Sc3LaAl8 (space group P3m1)
functional: r2SCAN meta-GGA
intrinsic resistivity at 300 K: 31.9 μΩ cm

tetragonal SrC$_2$
functional: PBEsol+D3(BJ)
calculated electronic band gap: 1.24 eV

Ag1 Sc1 (space group Cmcm, no. 63)
functional: r2SCAN meta-GGA
lowest zone-center optical phonon frequency (negative if imaginary): 88.32 cm^-1

Hf1 In1 Li2 Zn2 (space group I4/mmm, no. 139)
functional: DFT (PBEsol)
transverse acoustic velocity v$_T$ in polycrystalline form: 2.313 km/s
Debye temperature Θ$_D$ from the average sound velocity: 300.4 K

GaSc2Au (space group Fm-3m)
functional: r²SCAN-L
atomic volume: 19.3 Å³/atom

Au2 Ba1 Ga1 Ge1 (space group I$\bar{4}$m2, no. 119)
functional: mBEEF
atomic volume: 22.8 Å³/atom

Y$_2$C electride
functional: PET-OMAD-S (machine-learned potential)
C$_{11}$: 125.3 GPa
C$_{12}$: 38.33 GPa
C$_{13}$: 16.48 GPa
C$_{33}$: 67.10 GPa
C$_{44}$: -4.83 GPa

Pb1 Sr1 Te2 (space group R$\bar{3}$m, no. 166)
functional: MACE-MPA-0 (machine-learned potential)
ΔE$_f$: -1.08 eV per atom

Au2 Nb3 (space group I4/mmm, no. 139), -1.2% isotropic strain within the (001) plane
functional: DFT-LDA
electronic density of states near the Fermi level (within about 0.2 eV): 0.690 states/eV per atom
strain energy E$_s$: 4.841 meV per atom
⟨σ$_∥$⟩ (tension positive): -3.670 GPa

MgHgZnS3 (space group Pmm2)
functional: DFT (PBEsol)
remark: doubtful
mean clamped-ion dielectric constant: 6.430
direction-averaged lattice contribution to the thermal conductivity at 300 K: 2.884 W/mK
mean phonon thermal conductivity κ$_{ph}$ at 300 K, excluding phonon-isotope scattering: 2.962 W/mK
static refractive index n(0) averaged over directions: 2.536

Pt3 Si1 Y2 (space group R$\bar{3}$m, no. 166)
functional: r²SCAN+SOC
ΔE$_f$: -1.19 eV per atom

CaMgPtGe2 (space group I-4m2)
functional: r2SCAN meta-GGA
intrinsic resistivity at 300 K: 14.8 μΩ cm

Ge1 Sb1 Te3 (space group P2$_1$/m, no. 11), under an applied pressure of 1 GPa
functional: r²SCAN+rVV10
cell length a: 7.026 Å
lattice parameter b: 4.089 Å
unit-cell parameter c: 10.26 Å
ρ$_{calc}$: 6.506 g/cm³
avg. NN distance r$_{NN}$: 2.867 Å
minimum first-shell coordination distance d$_{min}$ of Te: 2.759 Å

bronze-phase TiO$_2$
functional: DFT-LDA
atomic volume: 11.6 Å³/atom
experiment: TiO2 (P42/mnm): volume = 10.41 Å³/atom (diffraction)

M'-LuTaO$_4$, +2.4% isotropic strain within the (100) plane
functional: r²SCAN+SOC
calculated lowest direct bandgap: 4.806 eV

Ti3GaC (space group Pm-3m)
functional: r2SCAN meta-GGA
ΔE$_f$: -0.74 eV per atom